Crystal & Space group & System & Method & Remark & Result & lab value \\
\hline
caesium chloride & #221 & -1.5% isotropic strain within the (110) plane & AM05 & without LO-TO splitting & highest zone-center phonon frequency 99 cm⁻¹ & CsCl (Pm-3m): highest zone-centre phonon = 101 cm⁻¹ (film, far-infrared transmission) \\
hollandite-type Ru$_{4}$RbO$_{8}$ & - & +3.6% biaxial strain in (001), no Poisson relaxation & PET-OMAD-S (machine-learned potential) & - & energy relative to the unstrained cell 24.79 meV/atom; mean in-plane stress, positive in tension 8.972 GPa & - \\